crystal, symmetry, case, theory, remark, result, experiment
CsI6SrTl, "P312, trigonal", cell parameters taken from CsSrInI6, DFT-PBEsol, without LO-TO splitting, highest phonon wavenumber at q = 0 (without LO–TO splitting) 135 cm-1, -
Li9NS3, Pm-3m, -, TASK, -, theoretical bandgap energy 3.7 eV, -
PtS2, P63mc, +1.6% biaxial strain in the (0001) plane, HSE06+D3(BJ), -, theoretical bandgap energy 1.3 eV, "unstrained PtS2 (P-3m1): band gap 0.7 eV (powder, quoted from Hulliger)"
pyrite-type O2Si, "Pa-3, cubic", 3 GPa, vdW-DF3-opt1, without LO-TO splitting, highest phonon wavenumber at q = 0 (without LO–TO splitting) 813 cm-1, O2Si (P42/mnm) at ambient pressure: highest zone-centre phonon 966.2 cm⁻¹ (Raman)
RbScCdBr6, P312, -, MACE-MPA-0 (machine-learned potential), -, formation energy from the elements -1.6 eV per atom, -
GeNaSb, "R3m, rhombohedral", -, SevenNet-l3i5+D3(BJ) (machine-learned potential), doubtful: it relaxed to a cell whose proportions differ from the given one's by over 8%, single-crystal elastic constant C44 11.54 GPa; VRH Poisson's ratio 0.300; polycrystalline longitudinal sound velocity 3.033 km/s; polycrystalline shear wave velocity 1.622 km/s; Debye temperature ΘD from the average sound velocity 180.0 K, -
Nb3Rh, Pm-3n, -, mBEEF, -, V/N 17 Å³/atom, volume 16.73 Å³/atom (diffraction)
Br3ClLu2S4Sc2, "Fmm2, orthorhombic", -, r2SCAN+D3(BJ), -, density ρ 4.490 g/cc; average nearest-neighbour interatomic distance 2.607 Å; lattice constant a 7.636 Å; lattice parameter b 10.36 Å; lattice parameter c 15.78 Å; average nearest-neighbor distance around Br (CN = 2) 2.707 Å, -